First-principles data

Calculations on fluorite calcium fluoride (+2% biaxial strain in the (111) plane, other dimensions held) with PET-OMat-S (machine-learned potential) yield an energy relative to the unstrained cell of 5.868 meV/atom and a mean in-plane stress, positive in tension of 3.182 GPa.

With r2SCAN, we obtain for platinum a phonon-limited resistivity at 300 K of 10.4 μΩ cm. In experiments on Pt (Fm-3m), the resistivity is 10 μΩ cm (293 K, wire).

Calculations on ordered In0.5Ga0.5Sb (P4/mmm, #123) with r2SCAN+rVV10 yield a bulk modulus of 61 GPa.

Calculations on SrLaBi (Imm2) with SevenNet-0 (machine-learned potential) yield a shear modulus (Hill average) of 11.42 GPa, a Young's modulus (Hill average) of 30.84 GPa, a highest zone-centre vibration of the computed cell of 111.3 cm⁻¹, an energy of mixing from Sr2Bi and La2Bi in the I4/mmm structure of 62.31 meV/atom, a Poisson's ratio (Hill average) of 0.350 and a longitudinal speed of sound in a polycrystal of 2.764 km/s.

With PBEsol, we obtain for Pt3Ni2 (P-3m1, #164) (on the lattice of Al3Ni2) a density of states within about 0.2 eV of the Fermi level of 1.700 states/eV per atom.

With PBEsol, we obtain for silver bismuth disulfide (R-3m, #166) a bulk modulus of 76 GPa.

Calculations on perovskite cesium cadmium fluoride (-1% biaxial strain in the (001) plane) with LDA yield a volume of 16.6 Å³ per atom.

With PET-OMat-S (machine-learned potential), we obtain for TiMoN (P3m1, #156) a bulk modulus of 224 GPa.

Calculations on cadmium zirconate (R-3, #148) with PBEsol yield a shear modulus (Hill average) of 45.83 GPa, a Young's modulus (Hill average) of 124.7 GPa, an elastic constant C11 of 268.4 GPa, an elastic constant C12 of 157.0 GPa and an elastic constant C13 of 95.98 GPa.

With PBE, we obtain for NbCo2Ga (P4/mmm) a formation energy of -0.21 eV per atom.

Calculations on Ca2ZnN2 (I4/mmm, #139) with PBEsol yield an elastic constant C13 of 44.35 GPa, an elastic constant C33 of 239.5 GPa, an elastic constant C44 of 28.66 GPa, a Poisson's ratio (Hill average) of 0.270, a longitudinal speed of sound in a polycrystal of 6.428 km/s and a transverse speed of sound in a polycrystal of 3.611 km/s.

With LDA, we obtain for GaBAsSb (R3m, #160) an electron effective mass of 0.29 electron masses.

Calculations on body-centered cubic barium metal (at 4.5 GPa) with PBEsol yield a bulk modulus of 20 GPa. When Ba (bcc, Im-3m) at ambient pressure is measured, the bulk modulus is 10.3 GPa (298 K, annealed).

With PBEsol, we obtain for ecandrewsite (zinc metatitanate) a density of 5.218 g/cm³, a mean distance to the nearest neighbour of 1.902 Å, a lattice constant a of 5.068 Å, a lattice constant c of 13.84 Å and a mean distance from the Zn site to its 6 nearest neighbours of 2.120 Å. Experimentally, ZnTiO3 (R-3) has a density of 5.12 g/cm³ (298 K) and a = 5.079, c = 13.927 Å (ilmenite).

Calculations on 2H-silicon carbide with PBEsol (remark: without LO-TO splitting) yield a highest zone-center phonon of 826 cm⁻¹. In experiments on SiC (3-layer polytype, F-43m), the highest zone-centre phonon is 795 cm⁻¹ (Raman).

Calculations on Ag2AlGaTe4 (I-4) with PET-OMAD-S (machine-learned potential) yield a shear modulus (Hill average) of 16.69 GPa, a Young's modulus (Hill average) of 44.72 GPa, a highest zone-centre vibration of the computed cell of 296.3 cm⁻¹, an energy of mixing from AgGaTe2 and AgAlTe2 in the I-42d structure of 0.721 meV/atom, a Poisson's ratio (Hill average) of 0.340 and a longitudinal speed of sound in a polycrystal of 3.479 km/s.

With LAK, we obtain for In3Sb2As (P3m1, #156) (remark: doubtful) a density of states within about 0.2 eV of the Fermi level of 0.012 states/eV per atom.

With PBE, we obtain for B1 lithium chloride a shear modulus (Hill average) of 20.42 GPa, a Young's modulus (Hill average) of 50.47 GPa, an elastic constant C11 of 52.05 GPa, an elastic constant C12 of 21.81 GPa and an elastic constant C44 of 24.96 GPa. In the lab, it shows a shear modulus of 19.23 GPa (rock salt, 295 K, Hill average of measured single-crystal constants, ultrasonic pulse), a Young's modulus of 47.97 GPa (NaCl structure, polycrystal, 298 K, Voigt-Reuss-Hill average of single-crystal constants, from single-crystal elastic constants), a C11 of 49.4 GPa (300 K), a C12 of 22.8 GPa (single crystal, 300 K) and a C44 of 24.95 GPa (single crystal, 300 K).

With PBEsol, we obtain for TiW2 (P-3m1, #164) a resistivity from phonons at 300 K (in the basal plane) of 14.03 μΩ cm, a resistivity from phonons at 300 K (along c) of 15.25 μΩ cm, an electron-phonon coupling constant λ of 0.463 and an electrons' mean free path at 300 K of 5.492 nm.

With LDA, we obtain for MoNiAl2 (Fm-3m, #225) a lowest optical phonon at the zone centre (negative if imaginary) of 185.5 cm⁻¹.

With LDA, we obtain for cuprite (copper(I) oxide) a hole mass (harmonic mean over directions) of 0.385 m_e. Experiment gives Cu2O (Pn-3m) a hole mass of 0.575 m_e (cuprite, time-resolved cyclotron resonance).

With PBE, we obtain for YGaN2 (P3m1) (-3% biaxial strain in the (0001) plane) a hole mass (harmonic mean over directions) of 1.750 m_e, an energy relative to the unstrained cell of 14.74 meV/atom and a mean in-plane stress, positive in tension of -5.396 GPa.

Calculations on wurtzite ZnS (P63mc) (+0.8% biaxial strain in the (0001) plane) with PBEsol yield a lattice constant a of 3.811 Å, a lattice constant c of 6.176 Å, a density of 4.166 g/cm³, a mean distance to the nearest neighbour of 2.326 Å, a shortest distance from Zn to its first shell of neighbours of 2.326 Å and a longest distance from Zn to its first shell of neighbours of 2.329 Å. Experiment gives unstrained ZnS (wurtzite 2H, P63mc) a density of 4.089 g/cm³ (X-ray density). Experiment gives unstrained ZnS (wurtzite, P63mc) a = 3.823, c = 6.256 Å.

Calculations on rock-salt titanium monocarbide with r2SCAN yield a density of states within about 0.2 eV of the Fermi level of 0.130 states/eV per atom, a shear modulus (Hill average) of 194.1 GPa, a Young's modulus (Hill average) of 467.5 GPa, an elastic constant C11 of 532.7 GPa, an elastic constant C12 of 129.1 GPa and an elastic constant C44 of 189.1 GPa. Experiment gives it a shear modulus of 187 GPa (single-crystal shear modulus on the glide plane), a Young's modulus of 451 GPa (NaCl type, 298 K), a C11 of 513 GPa (halite, single crystal), a C12 of 113 GPa and a C44 of 175 GPa (cubic, single crystal, 298 K).